Simulation summary

- GaN in P4/nmm, No. 129: r2SCAN+rVV10 volume 12.0 Å³/atom; vs measured: GaN (P63mc): volume = 11.52 Å³/atom (diffraction)
- gamma-MoC in P-6m2: r²SCAN root-mean-square Fermi velocity 6.10 10⁵ m/s, plasma frequency along a 4.39 eV, plasma frequency along b 4.39 eV, plasma frequency along c 3.90 eV
- ScHf3Zr2CuTe2 in Pnma: r2SCAN+rVV10 net magnetic moment 0.00 μB/atom
- TlGeTe<sub>2</sub> in P2<sub>1</sub>/c, No. 14: G0W0 from r2SCAN (with r2SCAN's spin-orbit coupling added) calculated least direct gap by G0W0 with spin-orbit coupling 1.23 eV, calculated excess of the least direct gap over the band gap by G0W0 with spin-orbit coupling 0.24 eV
- LiAg<sub>4</sub> in I4/m, No. 87: r²SCAN shear modulus 27 GPa, Young's modulus 72 GPa
- Zr2Ag5B2 in P-3m1: r²SCAN density 8.52 g/cm³, energy above competing phases 76 meV/atom, cohesive energy 4.54 eV/atom, states at Fermi level 0.34 per eV per atom
- ZnMoN<sub>2</sub> in P6<sub>3</sub>mc, No. 186: r2SCANh calculated band gap 0.56 eV
- ilmenite-type MgGeO<sub>3</sub>(0001) surface in R-3, No. 148: r²SCAN surface energy 1.14 J/m2